Simulation summary

crystal  space group  case  theory  atomic volume [Å³ per atom]  measured
CoCuNb2Sn2  P3m1, No. 156  +1.5% uniaxial strain along [1-100]  PBEsol  16.4  -
Cr3Pt2Re3  Amm2, No. 38  -  PBEsol  13.6  -
ordered Sn0.3Ge0.4Si0.3  R3m, No. 160  -  GFN1-xTB (tight binding)  26.0  -
FeNiO6Sr2  Fm-3m, No. 225  -  PET-OMat-S (machine-learned potential)  11.8  -
Br2CdHgI2  Pmm2, No. 25  -  PET-OMAD-S+D3(BJ) (machine-learned potential)  33.4  -
LiPdGa2  Fm-3m  -  WC  14.3  volume 13.87 Å³/atom (diffraction)
IrO8Ru2V  Cmm2, No. 35  -  LDA  10.0  -
Al3Pd5  Pbam, No. 55  -3% biaxial strain in the (010) plane  PBEsol  13.7  -
AlGa5P6  Cm, No. 8  -  GFN1-xTB (tight binding)  22.3  -
MoNbS4  P-6m2, No. 187  -  PBE+D3(BJ)  17.9  -
CHfMoSi  R3m, No. 160  -  PBEsol  14.0  -
Pb6S2Se3Te  Cm, No. 8  -  PET-OMAD-S (machine-learned potential)  28.8  -